Calculated properties

According to DFT (LDA), Na2MnGeS4 (space group I-4) (remark: doubtful: it includes the strain energy of another functional's geometry) has an enthalpy of formation of -0.7 eV per atom.
According to DFT-PBEsol, Pd2AuIn3 (space group P-3m1) has an enthalpy of formation of -0.4 eV per atom.
At the vdW-DF2 level, V2Pd (space group Fmmm) (remark: doubtful: it includes the strain energy of another functional's geometry) shows an enthalpy of formation of 0.0 eV per atom.
At the DFT-PBEsol level, K3In2I5 (space group C2/m) shows an enthalpy of formation of -1.2 eV per atom.
At the vdW-DF-cx level, NbSi4C5 (space group P3m1) shows an enthalpy of formation of -0.1 eV per atom.
At the hybrid DFT (HSE06) level, Zr2TiN3 (space group Immm) shows an enthalpy of formation of -1.8 eV per atom.
At the hybrid DFT (HSE06) level, ZnGa2SnAs4 (space group I-42m) shows an enthalpy of formation of -0.4 eV per atom.
At the DFT-PBEsol level, La3Se2SF3 (space group R32) shows an enthalpy of formation of -3.0 eV per atom.
According to DFT (r2SCAN), PbSiO4 (space group Cmmm) has an enthalpy of formation of -1.7 eV per atom.
As measured, SiC (β, cubic, F-43m) has a formation enthalpy of -65.3 kJ/mol, or -0.338 eV/atom (298 K). According to hybrid DFT (HSE06), SiC (space group P3m1) has an enthalpy of formation of -0.3 eV per atom.
According to RPA@r2SCAN, α-VIr (space group Cmmm) (remark: doubtful: it includes the strain energy of another functional's geometry) has an enthalpy of formation of -0.6 eV per atom.
According to DFT (r2SCAN), ordered Mg0.6Zn0.4S0.8Te0.2 (space group P1) has an enthalpy of formation of -1.2 eV per atom.
As measured, In2O3 (Ia-3) has a formation enthalpy of -925.8 kJ/mol (298 K, Kubaschewski thermochemical tables). At the RPA@r2SCAN level, In2O3 (space group P63/mmc) shows an enthalpy of formation of -1.8 eV per atom.
At the DFT-PBEsol level, HgAl2Se2 (space group R-3m) (remark: doubtful: it relaxed to a cell whose proportions differ from the given one's by over 8%) shows an enthalpy of formation of -0.5 eV per atom.
According to RPA@r2SCAN, RhIn2 (space group P4/mmm) (remark: doubtful: it includes the strain energy of another functional's geometry) has an enthalpy of formation of -0.4 eV per atom.
According to hybrid DFT (HSE06), GePbSi2C3Sn (space group Cm) has an enthalpy of formation of 0.7 eV per atom.
At the hybrid DFT (HSE06) level, Zr4GeC2P (space group P-6m2) (remark: doubtful: it includes the strain energy of another functional's geometry) shows an enthalpy of formation of -1.1 eV per atom.
At the DFT-PBEsol level, Rb2AuCl (space group Fm-3m) shows an enthalpy of formation of -1.0 eV per atom.
At the PET-MAD-S 1.6+D3(BJ) (machine-learned potential) level, cubic CaZrF6 shows an enthalpy of formation of -4.1 eV per atom.
According to WC, Ca4YScSe6 (space group C2/m) (remark: doubtful: it includes the strain energy of another functional's geometry) has an enthalpy of formation of -2.0 eV per atom.
According to r2SCAN+rVV10, ordered In0.125Ga0.5Al0.375As (space group R3m) (remark: doubtful: it includes the strain energy of another functional's geometry) has an enthalpy of formation of -0.5 eV per atom.
At the DFT (r2SCAN) level, ordered Ba0.5Ca0.5Cu2Si2 (space group Cmmm) shows an enthalpy of formation of -0.3 eV per atom.
According to hybrid DFT (HSE06), Mo2Cu3Ag3 (space group Amm2) (remark: doubtful: it includes the strain energy of another functional's geometry) has an enthalpy of formation of 0.8 eV per atom.
At the DFT (r2SCAN) level, PdAg3 (space group P63/mmc) shows an enthalpy of formation of -0.1 eV per atom.